DFT results

caesium iodide (CsI) in #225 was studied in PET-OMat-S (machine-learned potential), where its volume equals 61 Å³ per atom. Experiment gives CsI (Pm-3m) a volume of 47.62 Å³/atom (diffraction).
Within PET-OMAD-S (machine-learned potential), rock-salt YAs in Fm-3m is found to have a volume of 24 Å³ per atom. In the lab, it shows a volume of 24.21 Å³/atom (diffraction).